We ran r2SCAN on Ca$_{2}$PdH$_{4}$ in #139 and found that its average volume per atom is 12.4 Å3/atom.
We ran LDA on In2Al3P5 in I-4m2 and found that its average volume per atom is 21.8 Å3/atom.
We ran r2SCAN on Ga$_{2}$Te$_{5}$ in #87 (ε_[001] = +1.2%, uniaxial) and found that its average volume per atom is 33.0 Å3/atom.
When γ-CsPbI$_{3}$ is calculated with r2SCAN, the average volume per atom is 46.6 Å3/atom. In experiments on it, the volume is 44.51 Å³/atom (295 K, diffraction).
We ran HISS+SOC on AlZr$_{3}$ in #187 and found that its average volume per atom is 22.2 Å3/atom. Experimentally, AlZr3 (Pm-3m) has a volume of 21.18 Å³/atom (diffraction).
When Ga2Al3N5 in I4/mmm (at 4 GPa) is calculated with LAK, the average volume per atom is 8.7 Å3/atom.
We ran r2SCAN on GeSi7 in P-4m2 (+1.5% biaxial strain in the (001) plane) and found that its average volume per atom is 20.8 Å3/atom.
When Ga3Al2AsSb4 in R3m (-2.4% uniaxial strain along [0001]) is calculated with PET-MAD-S 1.6 (machine-learned potential), the average volume per atom is 27.6 Å3/atom.
We ran PBEsol on Ag$_{2}$Ge$_{2}$Si$_{2}$As$_{5}$P in #1 and found that its average volume per atom is 22.3 Å3/atom.
When NaCuC$_{2}$ in #123 is calculated with MACE-MPA-0 (machine-learned potential), the average volume per atom is 17.7 Å3/atom.
When LaOsSi3 in I4mm (-3% biaxial strain in the (001) plane) is calculated with SCAN+rVV10, the average volume per atom is 17.3 Å3/atom.
We ran r2SCAN on FrPdH$_{2}$ in #63 and found that its average volume per atom is 23.2 Å3/atom.
When tetragonal rutile SnO$_{2}$ is calculated with LDA, the average volume per atom is 11.7 Å3/atom. Experimentally, it has a volume of 11.92 Å³/atom (diffraction).
When CaAu in #63 is calculated with r2SCAN+SOC, the average volume per atom is 25.1 Å3/atom.
When Ag$_{4}$Au$_{2}$TaNbS$_{8}$ in #115 ((001) plane strained biaxially by -1%) is calculated with PBEsol, the average volume per atom is 25.4 Å3/atom.
We ran rVV10 on AlSCl in #156 and found that its average volume per atom is 23.5 Å3/atom.
We ran EAM (force field) on Pd$_{4}$PtAg$_{4}$ in #139 (ε_[001] = -2%, uniaxial) and found that its average volume per atom is 15.5 Å3/atom.
When Cs₂RbInF₆ in Fm-3m is calculated with PBEsol, the average volume per atom is 21.0 Å3/atom.
When InAl3As4 in Pmm2 is calculated with HSE06, the average volume per atom is 24.2 Å3/atom.
We ran vdW-DF-C09 on AsF$_{4}$ in #1 (under 3 GPa pressure) and found that its average volume per atom is 11.6 Å3/atom.
When MgCdSe2 in R3m is calculated with PBEsol, the average volume per atom is 27.1 Å3/atom.
When ZnCN$_{2}$ in #122 is calculated with optB86b-vdW, the average volume per atom is 13.1 Å3/atom. In the lab, ZnCN2 (I-42d) shows a volume of 13.16 Å³/atom (293 K, diffraction).
We ran r2SCAN on WRh$_{3}$ in #194 and found that its average volume per atom is 14.0 Å3/atom. In experiments on WRh3 (P63/mmc), the volume is 14.00 Å³/atom (diffraction).
When MgSnTe$_{2}$ in #166 (under 0.5 GPa pressure) is calculated with PBEsol, the average volume per atom is 28.3 Å3/atom.